First-principles data

Compound & Symmetry & Case & Functional & Remark & Result & experimental value \\
\hline
rocksalt RbH & Fm-3m, No. 225 & - & PBEsol & - & Hill shear modulus 9.15 GPa; modulus of elasticity (Hill average) 22.06 GPa; elastic tensor component C11 28.39 GPa; elastic tensor component C12 4.58 GPa; elastic tensor component C44 7.66 GPa & - \\
LaPd2Ga2 & I4/mmm, No. 139 & - & PET-OMAD-S (machine-learned potential) & doubtful: it relaxed to a cell whose proportions differ from the given one's by over 8% & Hill shear modulus 15.72 GPa; modulus of elasticity (Hill average) 44.63 GPa; elastic tensor component C11 94.90 GPa; elastic tensor component C12 88.77 GPa; elastic tensor component C13 90.44 GPa; elastic tensor component C33 113.9 GPa & - \\
high-pressure rhombohedral KO3Cl & - & - & PBEsol & - & Hill shear modulus 10.74 GPa; modulus of elasticity (Hill average) 26.47 GPa; elastic tensor component C11 41.70 GPa; elastic tensor component C12 12.96 GPa; elastic tensor component C13 11.78 GPa & - \\
InB3N4 & P-43m & - & PBEsol & - & Hill shear modulus 151.0 GPa; modulus of elasticity (Hill average) 383.5 GPa; highest zone-center phonon frequency of the computed cell 991.7 1/cm; BN–InN mixing energy (F-43m endmembers as reference) 700.7 meV atom⁻¹; Hill-averaged Poisson ratio 0.270; Vickers hardness predicted by an empirical model 22.80 GPa & - \\
LiCoSe2 & R-3m, No. 166 & - & PET-OMAD-S (machine-learned potential) & - & Hill shear modulus 31.59 GPa; modulus of elasticity (Hill average) 80.37 GPa; elastic tensor component C11 144.4 GPa; elastic tensor component C12 46.94 GPa; elastic tensor component C13 27.64 GPa; elastic tensor component C33 72.55 GPa & - \\
ScAuSi & F-43m, No. 216 & - & PET-OMAD-S (machine-learned potential) & - & Hill shear modulus 44.31 GPa; modulus of elasticity (Hill average) 118.7 GPa; elastic tensor component C11 161.0 GPa; elastic tensor component C12 103.5 GPa; elastic tensor component C44 59.20 GPa; Hill-averaged Poisson ratio 0.339 & - \\
MgGeN2 & P3m1, No. 156 & (0001)-plane biaxial strain: +1.5% & PBEsol & - & Hill shear modulus 68.81 GPa; modulus of elasticity (Hill average) 174.2 GPa; elastic tensor component C11 224.8 GPa; elastic tensor component C12 83.62 GPa; elastic tensor component C13 62.19 GPa; elastic tensor component C33 252.2 GPa & - \\
Na4Br3F & Pm-3m, No. 221 & - & PBE & - & Hill shear modulus 12.67 GPa; modulus of elasticity (Hill average) 31.78 GPa; highest zone-center phonon frequency of the computed cell 184.2 1/cm; Hill-averaged Poisson ratio 0.254; isotropic aggregate V_P 3.620 km/s; speed of sound (shear waves, polycrystal) 2.078 km/s & - \\
wurtzite CdS & P63mc & at 1.5 GPa & PET-OMAD-S (machine-learned potential) & - & Hill shear modulus 15.21 GPa; modulus of elasticity (Hill average) 42.42 GPa; elastic tensor component C11 87.92 GPa; elastic tensor component C12 60.14 GPa; elastic tensor component C13 51.14 GPa; elastic tensor component C33 99.98 GPa & CdS (P63mc) at ambient pressure: shear modulus 15 GPa, C11 90.7 GPa, C13 51 GPa; CdS (hexagonal (6mm), P63mc) at ambient pressure: C33 93.9 GPa (single crystal); CdS (hexagonal, P63mc) at ambient pressure: Young's modulus 42 GPa (polycrystal, 293 K), C12 52.08 GPa (single crystal, 298 K) \\
BaAlGeH & P3m1, No. 156 & - & PET-OMAD-S (machine-learned potential) & - & Hill shear modulus 35.56 GPa; modulus of elasticity (Hill average) 85.17 GPa; elastic tensor component C11 114.8 GPa; elastic tensor component C12 31.21 GPa; elastic tensor component C13 23.63 GPa; elastic tensor component C33 59.28 GPa & - \\
CaCl2 & Fm-3m, No. 225 & - & PET-OMAD-S (machine-learned potential) & - & Hill shear modulus 14.71 GPa; modulus of elasticity (Hill average) 39.58 GPa; elastic tensor component C11 91.61 GPa; elastic tensor component C12 18.04 GPa; elastic tensor component C44 7.08 GPa; Hill-averaged Poisson ratio 0.345 & - \\
Ba & Im-3m, No. 229 & - & PET-OMAD-S (machine-learned potential) & - & Hill shear modulus 5.26 GPa; modulus of elasticity (Hill average) 12.57 GPa; elastic tensor component C11 13.07 GPa; elastic tensor component C12 3.79 GPa; elastic tensor component C44 5.72 GPa; Hill-averaged Poisson ratio 0.195 & shear modulus 4.8 GPa, Young's modulus 12.4 GPa (bcc), C11 12.6 GPa (single crystal), C12 8 GPa (single crystal), C44 10 GPa (bcc), Poisson's ratio 0.276 (bcc (A2)) \\
cubic K3Sb & Fm-3m, No. 225 & - & PBEsol & - & Hill shear modulus 7.90 GPa; modulus of elasticity (Hill average) 20.22 GPa; elastic tensor component C11 18.63 GPa; elastic tensor component C12 13.67 GPa; elastic tensor component C44 16.26 GPa & - \\
ordered InP0.75As0.25 & P-43m, No. 215 & - & PBEsol & - & Hill shear modulus 30.75 GPa; modulus of elasticity (Hill average) 79.47 GPa; elastic tensor component C11 90.39 GPa; elastic tensor component C12 50.41 GPa; elastic tensor component C44 41.03 GPa & - \\
cubic diamond (C) & - & - & LDA & - & Hill shear modulus 543.8 GPa; modulus of elasticity (Hill average) 1173 GPa; elastic tensor component C11 1100 GPa; elastic tensor component C12 145.2 GPa; elastic tensor component C44 593.0 GPa; highest zone-center phonon frequency of the computed cell 1322 1/cm & shear modulus 535.7 GPa (diamond), Young's modulus 1000 GPa (diamond), C11 1076 GPa (diamond, single crystal, 298 K, adiabatic), C12 125 GPa (diamond, single crystal, 298 K, adiabatic), C44 576 GPa (cubic, single crystal) \\
NbMoN2 & Pmm2 & - & PET-OMat-S (machine-learned potential) & - & Hill shear modulus 182.1 GPa; modulus of elasticity (Hill average) 463.8 GPa; Hill-averaged Poisson ratio 0.273; isotropic aggregate V_P 8.295 km/s; speed of sound (shear waves, polycrystal) 4.634 km/s; Debye temperature from elastic constants 698.9 K & - \\